scandium indium aluminum nitride Sc2InAlN4 (#10) / HSE06 / calculated band-gap energy 2.60 eV
Ag2In2SeS3 (#5), +0.5% (001) biaxial strain / LDA / strain energy per atom 0.248 meV/atom / average in-plane stress (σxx + σyy)/2 (tensile > 0) 0.329 GPa
Al2B3N5 (Imm2), at 9 GPa / PBEsol / atomic volume 7.3 Å³ per atom
MoNiAl2 (Fm-3m), +3% biaxial strain in the (001) plane / EAM (force field) / softest optical mode frequency at q = 0 (negative if unstable) 163.8 1/cm
α-PbO2, under uniaxial strain of -0.5% in the [100] direction / PET-OMAD-S+D3(BJ) (machine-learned potential) / atomic volume 13.5 Å³ per atom [expt.: unstrained PbO2 (Pbcn): volume = 13.49 Å³/atom (diffraction)]
Sn6GeSi3 (#160) / LDA / atomic volume 28.4 Å³ per atom
MgYScPd2 (I-4m2) / HSE06 (remark: without LO-TO splitting) / highest-frequency Γ mode without LO–TO splitting 327 1/cm
ZrTiPd intermetallic (#129), +1.6% (001) biaxial strain / PBEsol+SOC / mean density of states in a window of roughly ±0.2 eV centred on EF 0.796 states/eV per atom
scandium copper silicide ScCuSi (#63) / BEEF-vdW / mean density of states in a window of roughly ±0.4 eV centred on EF 0.470 states/eV per atom
NbZn2Al intermetallic (#123) / PBEsol / elastic-constant Debye temperature TD 484.0 K
AgScZr2 (P4mm) / r²SCAN / atomic volume 21.7 Å³ per atom
magnesium cadmium lead oxide MgCd3Pb2O8 (#166) / r²SCAN / ρ 7.678 g/cm³ / average nearest-neighbour interatomic distance 2.129 angstrom / lattice parameter a 6.457 angstrom / c lattice constant 16.24 angstrom / Pb-site bond length averaged over the 4 nearest neighbours 2.092 angstrom
RuNi7 intermetallic (#225) / SevenNet-0 (machine-learned potential) / bulk elastic modulus 247 GPa
Sn2MoSiO6 (#146) / rVV10 / softest optical mode frequency at q = 0 (negative if unstable) 103.1 1/cm
NbRh2Cu intermetallic (#123) / PBEsol+DMFT / maximum PM-phase persistent d-shell moment 0.064 Bohr magnetons / highest instantaneous on-site magnetic moment of the d electrons 1.703 Bohr magnetons / quasiparticle mass enhancement 1.105
V5Al intermetallic (#65) / TM / ΔHf -0.11 eV atom⁻¹
manganese arsenide Mn2As (#129) / SevenNet-l3i5 (machine-learned potential) (remark: without LO-TO splitting) / highest-frequency Γ mode without LO–TO splitting 309 1/cm
RbSnInBr2Cl4 (C2) / r²SCAN (remark: doubtful) / hole effective mass (harmonic mean over directions) 2.669 m0
lutetium gallium germanide LuGa2Ge2 (#139) / BEEF-vdW / mean density of states in a window of roughly ±0.2 eV centred on EF 0.401 states/eV per atom
beta-CoGa, +2% (111) biaxial strain / LDA (remark: without LO-TO splitting) / highest-frequency Γ mode without LO–TO splitting 264 1/cm
LuTaN2O (#46) / PBEsol / hole effective mass (harmonic mean over directions) 1.421 m0 / isotropic shear modulus μ (Hill approximation) 108.2 GPa / Young's modulus E in the Hill approximation 280.3 GPa / isotropic Poisson ratio (VRH) 0.296 / polycrystalline P-wave velocity 5.796 km s⁻¹
tin germanide SnGe (#53) / GFN1-xTB (tight binding) (remark: without LO-TO splitting) / highest-frequency Γ mode without LO–TO splitting 224 1/cm
IrPtSn4 intermetallic (#123) / HISS+SOC (remark: doubtful) / E_mix (ref. PtSn2 and IrSn2, both Fm-3m) -45.67 meV/atom
sodium niobium telluride NaNbTe2 (#187) / PBEsol (remark: doubtful: the gap is so narrow that the bands may be inverted) / hole effective mass (harmonic mean over directions) 0.560 m0
magnesium cadmium mercury sulfide MgCdHgS3 (#44) / PBEsol / softest optical mode frequency at q = 0 (negative if unstable) 34.81 1/cm
cesium copper sulfide CsCuS (#63) / AM05 (remark: without LO-TO splitting) / highest-frequency Γ mode without LO–TO splitting 426 1/cm
barium selenide BaSe3 (#113), under uniaxial strain of +2.4% in the [100] direction / PET-MAD-S 1.6 (machine-learned potential) / strain energy per atom 1.739 meV/atom / uniaxial stress σ (positive in tension) 0.777 GPa
Rb2PdCdHgCl8 (#8) / r²SCAN / atomic volume 27.6 Å³ per atom
CsRbYInO4 (#10) / PBEsol / atomic volume 16.7 Å³ per atom
SrGeCl6 (#225) / BEEF-vdW / calculated minimum vertical band gap 1.510 eV
zirconium scandium antimonide ZrScSb (#129) / r²SCAN / mean density of states in a window of roughly ±0.4 eV centred on EF 0.856 states/eV per atom / highest phonon frequency at q = 0 for the cell used in the calculation 276.5 1/cm / E_mix (ref. Sc2Sb and Zr2Sb, both P4/nmm) 65.50 meV/atom
c-BP / BLYP / atomic volume 12.2 Å³ per atom [expt.: volume = 11.68 Å³/atom (diffraction)]